Crystal	Space group	System	Functional	Remark	Result	lab value
Nb2Co2In	P4/mbm, #127	(100) facet, 3.5 Å film	HSE	-	calculated band gap 0.00 eV	-
Na4PtO4	I4/m	-	HSE	-	formation energy -1.08 eV/atom	-
SrLa5In4	P4/mmm, #123	-	AM05	-	density of states within about 0.4 eV of the Fermi level 1.046 states/eV per atom	-
ordered Na0.5Li0.5SnBr3	R3, #146	neutral Li antisite on the Sn site (site 1 of 2), 30-atom cell	r²SCAN	doubtful: the moment doesn't fit the electron count, so bands are partly filled on this k-mesh	net spin moment of the cell 0.778 μB; largest spin moment on one atom 0.207 μB	-
NbGeTe4	Cmc21	-	r2SCAN-L	-	calculated band gap 0.00 eV	-
ZrNbSe2Te2	P2/m	neutral Te vacancy, 24-atom cell	LDA	-	density of states within about 0.4 eV of the Fermi level 0.554 states/eV per atom	-
ScRuCoP2	I-4m2, #119	(100) facet, 7.6 Å film	HSE	doubtful: it includes the strain energy of another functional's geometry	surface energy 2.05 J/m2	-
Nb3Ru	Pm-3n, #223	neutral missing Nb atom, 32-atom cell	r²SCAN	-	density of states within about 0.4 eV of the Fermi level 0.789 states/eV per atom	-
Ta2PdSe6	C2/m, #12	-	r2SCAN+D3(BJ)	-	lattice constant a 12.56 Å; lattice constant b 3.383 Å; lattice constant c 10.48 Å	a = 12.418, b = 3.369, c = 10.395 Å (layered monoclinic, single crystal, 100 K, synchrotron single-crystal XRD, on the paper's own axes)
Au3InBiSb	Amm2, #38	-	GAM	doubtful: it includes the strain energy of another functional's geometry	energy of mixing from Au3InBi2 and Au3InSb2 in the Cmcm structure 1.736 meV/atom	-
Li4SrBi2	R-3m	(11-20) surface, 7.2 Å film	HSE	-	calculated band gap 0.85 eV	-
lithium tetrahydridoborate	Ama2, #40	neutral Cu in an interstitial position, 48-atom cell	DD-PBE0	doubtful	calculated widest gap near the Fermi level 3.605 eV; net spin moment of the cell 1 μB	-
Cu3AsTe4	I-42m, #121	Bi incorporated on the As sublattice, 1 in 4	r2SCAN+SOC	doubtful: it includes the strain energy of another functional's geometry	substitution energy -0.04 eV	-
ordered AlP0.125As0.625Sb0.25	Cm, #8	Zn incorporated on the Al sublattice (site 3 of 8), 1 in 24	r²SCAN	-	calculated widest gap near the Fermi level 1.023 eV; calculated gap between filled and empty levels 0.000 eV	-
TiTaC2	P-3m1, #164	-	GGA-PBEsol	-	volume 10.5 Å³/atom	-
Mg3Pd12Ga	P4/mmm, #123	neutral N in an interstitial position, 32-atom cell	HSE	-	density of states within about 0.4 eV of the Fermi level 0.533 states/eV per atom	-